Simulation summary

GGA-PBEsol predicts that Sn6SSe4Te (Cm) (at p = 4.5 GPa) has a volume per atom of 24.8 Å³ per atom.
BEEF-vdW predicts that tetragonal spinel ZnV2O4 (+3% (100) biaxial strain, out-of-plane dimension fixed) has a density of electronic states g(E) within roughly 0.4 eV on either side of the Fermi level of 0.642 states/eV per atom and a max. atomic spin moment ms of 1.689 μ_B. As measured, unstrained ZnV2O4 (I41/amd) has an ordered moment of 0.65 μB (for V, 1.8 K, neutron powder diffraction).
SCAN predicts that L12 Pt3Ag (remark: doubtful) has a density of electronic states g(E) within roughly 0.2 eV on either side of the Fermi level of 0.841 states/eV per atom.
r²SCAN predicts that P4SiSe8 (F-43m) has a calculated bandgap of 0.40 eV.
SCAN predicts that PbB2O4 (Cccm) has a me* of 1.02 m_0.
GGA-PBEsol predicts that the Co-Ag-Ru-Al compound Co6AgRu2Al6 (Fmmm) has a crystallographic density Dx of 7.451 g cm⁻³, a nearest-neighbor distance averaged over all atoms of 2.457 Å, a unit-cell edge length a of 4.083 Å, a lattice parameter b of 12.26 Å, a lattice constant c of 14.70 Å and a mean bond length between the Ru site and its 14 nearest neighbours of 2.740 Å.
GGA-PBEsol gives Hg2MgSTe2 (I-4m2) a bulk elastic modulus of 44 GPa.
LDA gives CoAg2Cu2 (I4/mmm) (+2% biaxial strain in the (001) plane) a volume per atom of 12.8 Å³ per atom.
rev-vdW-DF2 gives Cl (Cmce) (uniaxial strain ∥ [100]: +1.5%) a calculated bandgap of 2.13 eV.
r²SCAN gives Sr2GeO4 (Ama2) a hole eff. mass (directional harmonic avg.) of 1.081 m_0.
r2SCAN+rVV10 gives Mo2VReTe8 (molybdenum vanadium rhenium telluride) (Imm2) a formation energy per atom of -0.26 eV atom⁻¹.
GGA-PBEsol gives V5Fe (Cmmm) a bulk elastic modulus of 219 GPa.
PBE+U gives the Gd-Pd-Cd compound Gd6Pd7Cd (R-3) a magnetic moment of 3.15 Bohr magnetons per atom.
GGA-PBEsol gives orthorhombic Np a volume per atom of 17.6 Å³ per atom. When Np (Pnma) is measured, the volume is 19.22 Å³/atom (diffraction).
rVV10 gives C38H22 (P2_1/c) (remark: doubtful: the cell isn't fully relaxed; without LO-TO splitting) a highest Γ-point phonon frequency of 3132 1/cm.
TM predicts that ordered Hg0.5Mg0.5Se (Cmc2_1) has a calculated bandgap of 0.99 eV.